Computed values

α-MgPd3 (I4/mmm, tetragonal) was studied in DFT (PBE), where its lattice constant a equals 3.967 Å and its lattice constant c equals 15.87 Å. As measured, MgPd3 (I4/mmm) has a = 3.923, c = 15.653 Å (powder X-ray diffraction).

Within DFT (PBE), Ga substituting for Sn in Sn2TiGeSe8 (P-4) (1 in 4) is found to have a lattice constant a of 6.027 Å, a lattice constant c of 10.23 Å, a mean distance from the doped site to its 4 nearest neighbours of 2.447 Å and a change in volume per atom of -3.621 %.

2H-aluminium phosphide was studied in DFT (PBE), where its lattice constant a equals 3.890 Å, its lattice constant c equals 6.386 Å, its density equals 2.300 g/cm³, its mean distance to the nearest neighbour equals 2.384 Å and its mean distance from P to its 4 nearest neighbours equals 2.386 Å. Experiment gives AlP (cubic, F-43m) a density of 2.4 g/cm³ (300 K).

Within DFT (PBE), CuGaSSe (Cc) is found to have a lattice constant a of 7.813 Å, a lattice constant b of 7.815 Å, a lattice constant c of 6.696 Å, a density of 4.861 g/cm³, a mean distance to the nearest neighbour of 2.345 Å and a β of the conventional cell of 125.3 °.

Li on the Zn site in Mg2Zn2SiGeS8 (C2/m, monoclinic) (on 1 of 4 sublattice sites) was studied in DFT (r2SCAN), where its lattice constant a equals 12.63 Å, its lattice constant b equals 7.146 Å, its lattice constant c equals 7.222 Å, its mean distance from the doped site to its 6 nearest neighbours equals 2.512 Å and its change in volume per atom equals -0.349 %.

Within DFT (LDA), P on the Ge site in ordered Ge0.125Si0.875 (R3m, rhombohedral) (on 1 of 4 sublattice sites) is found to have a lattice constant a of 3.838 Å, a lattice constant c of 37.36 Å, a mean distance from the doped site to its 4 nearest neighbours of 2.335 Å and a change in volume per atom of -1.085 %.

Pt on the Ni site in Ni-Sc compound NiSc (P4/mmm, tetragonal) (doped with 25% platinum and biaxially strained by +3% in the (001) plane) was studied in DFT (PBEsol), where its lattice constant a equals 3.218 Å.

Within DFT (PBEsol), ScZr2CN2 (P3m1, trigonal) is found to have a lattice constant a of 3.241 Å and a lattice constant c of 7.911 Å.

Within DFT (PBE), face-centered cubic copper is found to have a lattice constant a of 3.619 Å, a density of 8.906 g/cm³, a mean distance to the nearest neighbour of 2.559 Å and a shortest distance between two atoms of 2.559 Å. As measured, Cu (Fm-3m) has a = 3.615 Å (291 K, X-ray diffraction) and a density of 8.93 g/cm³ (cubic, 298 K).

An As substitutional in diamond-cubic germanium (dopant: As, 3.12%) was studied in DFT (PBE), where its lattice constant a equals 5.789 Å, its mean distance from the doped site to its 4 nearest neighbours equals 2.553 Å and its change in volume per atom equals 1.120 %.

Within PBE+D3(BJ), ordered GaTe0.5Se0.5 (R3m, rhombohedral) (-1% biaxial strain in the (0001) plane, indexed on the ordered cell) is found to have a lattice constant a of 3.899 Å and a lattice constant c of 24.48 Å.

N on the O site in yttrium bismuth oxide Y2BiO2 (I4/mmm, tetragonal) (biaxially strained by -0.75% in the ordered crystal's own (001) plane, 1 out of 10) was studied in DFT (PBEsol), where its lattice constant a equals 3.808 Å, its lattice constant c equals 13.71 Å, its mean distance from the doped site to its 4 nearest neighbours equals 2.157 Å and its change in volume per atom equals 2.200 %.

Within DFT (r2SCAN), ScAlCO (R-3m) is found to have a lattice constant a of 3.274 Å and a lattice constant c of 30.11 Å. Experimentally, it has a = 3.26, c = 30.116 Å (293 K, X-ray diffraction).

Within DFT (PBE), the Zr-Al compound Zr4Al3 (Cmmm, orthorhombic) is found to have a lattice constant a of 5.447 Å, a lattice constant b of 9.435 Å and a lattice constant c of 5.397 Å.

Within DFT (PBEsol), CrB4 (chromium tetraboride) (Immm, orthorhombic) is found to have a lattice constant a of 2.829 Å, a lattice constant b of 4.710 Å, a lattice constant c of 5.464 Å, a density of 4.344 g/cm³, a mean distance to the nearest neighbour of 1.796 Å and a shortest distance between two atoms of 1.723 Å. As measured, it has a = 2.866, b = 4.744, c = 5.477 Å (diffraction, on the paper's own axes). As measured, CrB4 (Pnnm) has a density of 4.25 g/cm³ (theoretical density).

Within DFT (PBE), F on the O site (site 2 of 3) in Ta2O5 (tantalum(V) oxide) (Pmmn, orthorhombic) (dopant: F, 5%) is found to have a lattice constant a of 3.872 Å, a lattice constant b of 13.11 Å, a lattice constant c of 3.913 Å, a mean distance from the doped site to its 2 nearest neighbours of 2.045 Å and a change in volume per atom of 0.343 %.

Ga on the Al site (next to 4 As) in Al3PAs2 (I-4m2, tetragonal) (on 1 of 15 sublattice sites) was studied in DFT (r2SCAN), where its lattice constant a equals 3.965 Å, its lattice constant c equals 16.82 Å, its mean distance from the doped site to its 4 nearest neighbours equals 2.450 Å and its change in volume per atom equals -0.030 %.

Within DFT (PBE), Ge substituting for Al (4-fold site) in GaAlO3 (Cm) (16.7% Ge) is found to have a lattice constant a of 12.29 Å, a lattice constant b of 3.023 Å, a lattice constant c of 5.870 Å, a mean distance from the doped site to its 4 nearest neighbours of 1.903 Å and a change in volume per atom of 2.398 %.

Within DFT (PBE), Fe on the Ni site in platinum nickel silicide PtNiSi2 (Pmn21, orthorhombic) (dopant: Fe, 12.5%) is found to have a lattice constant a of 3.506 Å, a lattice constant b of 5.379 Å, a lattice constant c of 5.869 Å, a mean distance from the doped site to its 10 nearest neighbours of 2.567 Å and a change in volume per atom of -0.340 %.

Within DFT (PBEsol), Ba on the K site in potassium magnesium phosphide KMgP (P4/nmm, tetragonal) (on 1 of 8 sublattice sites) is found to have a lattice constant a of 4.430 Å, a lattice constant c of 7.499 Å, a mean distance from the doped site to its 13 nearest neighbours of 3.545 Å and a change in volume per atom of 0.378 %.

Zr on the W site in tungsten molybdenum silicide W2MoSi6 (Fmmm, orthorhombic) (on 1 of 6 sublattice sites) was studied in DFT (PBE), where its lattice constant a equals 4.586 Å, its lattice constant b equals 7.954 Å, its lattice constant c equals 13.76 Å, its mean distance from the doped site to its 10 nearest neighbours equals 2.690 Å and its change in volume per atom equals 2.197 %.

In on the Si site (site 3 of 3) in Sn2Si3CGe4 (Imm2, orthorhombic) (on 1 of 9 sublattice sites) was studied in DFT (PBE), where its lattice constant a equals 3.878 Å, its lattice constant b equals 4.018 Å, its lattice constant c equals 28.78 Å, its mean distance from the doped site to its 4 nearest neighbours equals 2.585 Å and its change in volume per atom equals 1.918 %.

the tungsten rhenium oxide WReO6 (P4/mmm, tetragonal) was studied in DFT (PBEsol), where its lattice constant a equals 5.358 Å and its lattice constant c equals 3.785 Å.

GeMgSSe (Pmm2, orthorhombic) was studied in DFT (PBE), where its lattice constant a equals 3.849 Å, its lattice constant b equals 5.515 Å and its lattice constant c equals 3.912 Å.